Calculated properties

Compound; Space group; System; Functional; Result; lab value
InN₃Sc₂; C2/m; -; PBEsol; "unit-cell edge length a 14.00 Å; lattice constant b 3.220 Å; unit cell dimension c 6.388 Å; crystallographic density D_x 5.856 g/cm³; average nearest-neighbor distance 2.232 Å; β (conventional cell) 103.6 °"; -
Al₂AsSb; P-4m2; -2% uniaxial deformation along [100]; LDA; electron effective mass m* 0.17 m0; -
InS; P6₃/mmc; B4-type starting model; PBE+D3(BJ); volume 27.1 Å³ per atom; InS (Pnnm): volume 23.29 Å³/atom (diffraction)
CdSb; Pbca; +0.5% biaxial strain in the (001) plane; PBE; "distance from antimony to the furthest atom in its first coordination sphere 3.189 Å; ε_⊥ (normal to the (001) plane) -0.392 %"; -
AsB₂Sb; R3m; -1% uniaxial deformation along [0001]; MACE-MPA-0+D3(BJ) (machine-learned potential); volume 15.8 Å³ per atom; -
rock-salt GeSe; Fm-3m; -; PBE; volume 22.6 Å³ per atom; GeSe (Pnma): volume 22.57 Å³/atom (diffraction)
Cr₄FeO₈Zn; Cm; -; r2SCAN; magnetic moment 0.00 μ_B/atom; -
CoMnNi₂; Pmm2; -1.5% equibiaxial strain in (001); PET-OMat-S (machine-learned potential); volume 11.1 Å³ per atom; -
BiGeSbTe₄; -; 2D slab, +3% in-plane biaxial strain; PBE0@PBE; calculated smallest direct gap 1.419 eV; -
O₃PbZr; Amm2; -; HSE06@PBE; calculated energy gap 3.68 eV; -
PPt₆Sb; I4mm; -; WC; DOS near E_F (about ±0.2 eV) 0.417 states/eV per atom; -
CeO₃Sr; P3m1; (0001)-plane biaxial strain: -3%, cell clamped out of plane; r2SCAN; calculated energy gap 2.40 eV; -